Q: What does DFT-LDA give for VHfSi2O7 [C2]?
A: The magnetic moment is 0.27 μB/atom.

Task: estimate the r2SCAN meta-GGA result for Ni3CoNb2Si4 [C222].
Answer: magnetic moment 0.13 μB/atom

Task: estimate the LAK result for BeMnGeSiAs4 [I-4].
Answer: magnetic moment 0.62 μB/atom

Task: estimate the DFT (PBEsol) result for tetrataenite (FeNi).
Answer: magnetic moment 1.60 μB/atom
Measurements on FeNi (alloy, Fm-3m) find a saturation moment per atom of 1.64 μB (magnetic induction).